Simulation summary

- CoWP (Pnma, no. 62): PET-OMat-S (machine-learned potential) atomic volume 12 Å^3/atom
- SiTeH<sub>2</sub> (P4/mmm, no. 123): GGA-PBE atomic volume 16 Å^3/atom
- HfTa<sub>3</sub>NbC<sub>5</sub> (I4mm, no. 107), -0.75% biaxial strain in the (100) plane: SevenNet-l3i5 (machine-learned potential) atomic volume 11 Å^3/atom
- NiCoAl (F-43m, no. 216), -0.75% biaxial strain in the (001) plane: EAM (force field) atomic volume 13 Å^3/atom
- Pb<sub>2</sub>TiZrO<sub>6</sub> (Pmm2, no. 25): GGA-PBE atomic volume 14 Å^3/atom
- β-Si3N4 (P63/m), at 20 GPa: MACE-MPA-0 (machine-learned potential) atomic volume 10 Å^3/atom; vs experiment: Si3N4 (P63/m) at ambient pressure: volume 10.39 Å³/atom (200 K, diffraction)
- CrSSe (P3m1, no. 156): rev-vdW-DF2 atomic volume 18 Å^3/atom
- w-AlN, -1% uniaxial strain along [0001]: PET-MAD-S 1.6 (machine-learned potential) atomic volume 10 Å^3/atom; vs experiment: unstrained AlN (P63mc): volume 10.43 Å³/atom (diffraction)
- Cd<sub>3</sub>Mg<sub>3</sub>SSe<sub>5</sub> (P3m1, no. 156): PET-OMAD-S (machine-learned potential) atomic volume 27 Å^3/atom
- corundum-type In<sub>2</sub>O<sub>3</sub> (R-3c, no. 167): r²SCAN atomic volume 13 Å^3/atom; vs experiment: volume 12.61 Å³/atom (diffraction)
- ScPdSn (F-43m, no. 216): GGA-PBEsol atomic volume 21 Å^3/atom
- Cs<sub>2</sub>CoS<sub>2</sub> (Ibam, no. 72): PET-OMat-S (machine-learned potential) atomic volume 32 Å^3/atom
- WSTe (Cm, no. 8), -0.8% uniaxial strain along [100]: PBE+D3(BJ) atomic volume 21 Å^3/atom
- LuMn<sub>4</sub>Al<sub>8</sub> (I4/mmm, no. 139): PET-MAD-S 1.6 (machine-learned potential) atomic volume 14 Å^3/atom
- MnNiP (P-62m, no. 189): LDA atomic volume 11 Å^3/atom
- SrCaHf<sub>2</sub>O<sub>6</sub> (P4/mmm, no. 123), at 8 GPa: PET-MAD-S 1.6 (machine-learned potential) atomic volume 13 Å^3/atom